[HSEsol] scandium tantalate (ScTaO4) (P-4m2): calculated electronic band gap = 3.99 eV
[HSE06@PBE] Ga3AlS6 (R3): calculated electronic band gap = 2.07 eV
[PBEsol] GeSiO4 (C2/m): calculated electronic band gap = 2.96 eV
[PBEsol] Si3GeSn2 (Imm2), uniaxial [010] strain of +3%, laterally clamped: calculated electronic band gap = 0.00 eV
[HSE06@PBE] PbGeS2 (Pmc21): calculated electronic band gap = 1.58 eV
[PBE] Ru3Nb2N5 (R-3m), fixed Ti3Nb2N5 cell: calculated electronic band gap = 0.00 eV
[r2SCAN] W3MoO12 (P4): calculated electronic band gap = 1.15 eV
[HSE06@PBE] Ga2AlP2As (P3m1), -3.6% biaxial strain parallel to (0001), zero out-of-plane strain: calculated electronic band gap = 1.63 eV
[HSEsol] V2MnCoAs2 (R3m), -4.5% biaxial strain in the (11-20) plane, other dimensions held: calculated electronic band gap = 0.97 eV
[HSE03] Pb2SnTiO6 (Fm-3m): calculated electronic band gap = 3.96 eV
[LDA] NaZn2Ge2 (I4/mmm): calculated electronic band gap = 0.00 eV
[GFN1-xTB (tight binding)] NbSi5C6 (P3m1), +0.8% (0001) biaxial strain: calculated electronic band gap = 0.00 eV
[PBEsol] Mo5B6 (Cmmm), +3% biaxial strain parallel to (001), zero out-of-plane strain: calculated electronic band gap = 0.00 eV
[mBJ] Zr3HfO8 (P-4m2), +2% biaxial strain in the (001) plane: calculated electronic band gap = 4.80 eV
[PBEsol] Ti5Te2Se2 (C2/m), -3.6% biaxial strain parallel to (100), zero out-of-plane strain: calculated electronic band gap = 0.00 eV
[LDA] BeCdNF (P3m1), external pressure of 5 GPa: calculated electronic band gap = 0.00 eV
[PW91] Sb4AlGaN3P3 (P3m1), fixed In4AlGaN3P3 cell: calculated electronic band gap = 0.00 eV
[PBEsol] ilmenite-type MgGeO3 (R-3), at 2.5 GPa: calculated electronic band gap = 4.05 eV [measured: MgGeO3 (Pbca) at ambient pressure: optical gap 5.68 eV (polycrystal, 295 K, diffuse reflectance)]
[LDA] In3ScO6 (R3): calculated electronic band gap = 1.89 eV
[PBEsol] Cd7Sb (P4/mmm): calculated electronic band gap = 0.00 eV
[GW (G₀W₀@PBE)] CuAu-ordered InGaP2 (P-4m2): calculated electronic band gap = 1.34 eV [measured: Ga0.5In0.5P (alloy, F-43m): band gap 1.98 eV]
[HSE06@PBE] ferroelectric LiNbO3 (R3c): calculated electronic band gap = 5.45 eV [measured: band gap 4.0 eV (approximate value)]
[SCAN] Ag3In3Bi2 (Pm), external pressure of 6 GPa: calculated electronic band gap = 0.00 eV
[RPBE] Ca2TiSiO6 (P4/mmm), P4/mmm order with 67% unlike pairs: calculated electronic band gap = 2.20 eV